Calculated properties

formula & symmetry & case & experiment & functional & remark & result \\
\hline
SiC & Cm & Ga substituting for Si (site 5 of 5), 1 in 15 & - & LDA & - & density of states within about 0.4 eV of the Fermi level 0.063 states/eV per atom \\
LAH (LiAlH$_{4}$) & P-43m & - & LiAlH4 (phase not stated): density = 0.917 g/cm³ (298 K, monoclinic) & GGA-PBEsol & - & lattice constant a 4.006 Å; density 0.980 g/cm³; mean distance to the nearest neighbour 1.665 Å; shortest distance between two atoms 1.629 Å \\
LuYSe2F2 & R-3m & zirconium dopant on a lutetium site, site fraction 1/4 & - & GGA-PBE & doubtful & net spin moment of the cell 0.111 μB; largest spin moment on one atom 0.044 μB \\
CdYKN$_{2}$ & P-4m2 & - & - & GGA-PBEsol & - & lattice constant a 4.153 Å; lattice constant c 6.357 Å; density 4.066 g/cm³; mean distance to the nearest neighbour 2.446 Å; mean distance from K to its 6 nearest neighbours 3.065 Å \\
carbon (C) & R-3m & O on a lattice site (site 2 of 2), 1-in-64 replacement & - & rVV10 & - & lattice constant a 2.470 Å; lattice constant c 20.55 Å; mean distance from the doped site to its 3 nearest neighbours 1.501 Å; change in volume per atom -0.371 % \\
FeB-type zirconium monogermanide & - & (010) face, 7.9 Å thick layer & - & MACE-MPA-0 (machine-learned potential) & - & surface energy 1.50 J/m2 \\
TiHfN$_{2}$ & C2/m & (010) face, 9.3 Å thick layer & - & r²SCAN & - & work function 2.81 eV \\
NiAs-type chromium monotelluride & P6$_{3}$/mmc & - & volume = 21.31 Å³/atom (diffraction) & MACE-MPA-0 (machine-learned potential) & - & volume 23.3 Å³/atom \\
In$_{2}$TeSe & P6$_{3}$mc & two-dimensional crystal, 1 monolayer & - & rev-vdW-DF2 & doubtful & ionization energy 5.51 eV \\
VTiO$_{4}$ & Cmmm & neutral missing Ti atom, simulation box of 24 atoms & - & GGA-PBEsol & - & density of states within about 0.4 eV of the Fermi level 0.047 states/eV per atom \\
CdSn5O6 & Pmm2 & N substituting for O (site 1 of 4), 1 in 12 & - & r²SCAN+rVV10 & doubtful: it includes the strain energy of another functional's geometry & substitution energy 3.45 eV \\
MoWSeTe$_{3}$ & P3m1 & neutral missing Se atom, simulation box of 24 atoms & - & rev-vdW-DF2 & doubtful & net spin moment of the cell 0.223 μB; largest spin moment on one atom 0.063 μB \\
bismuth antimonate (BiSbO$_{4}$) & Cmmm & (010) face, 3.7 Å thick layer & - & PBE+D4 & doubtful: it includes the strain energy of another functional's geometry & surface energy 0.91 J/m2 \\
Zn$_{3}$HgCdPbSe$_{6}$ & Cm & - & - & PET-MAD-S 1.6 (machine-learned potential) & - & bulk modulus 43 GPa \\
Al$_{4}$Ni & I4/m & (001) face, 3.9 Å thick layer & - & revPBE & doubtful & density of states within about 0.2 eV of the Fermi level 0.734 states/eV per atom \\
In$_{3}$Lu & Pm-3m & (111) face, 10.3 Å thick layer & - & PBE+D3 & doubtful: it includes the strain energy of another functional's geometry & surface energy 0.91 J/m2 \\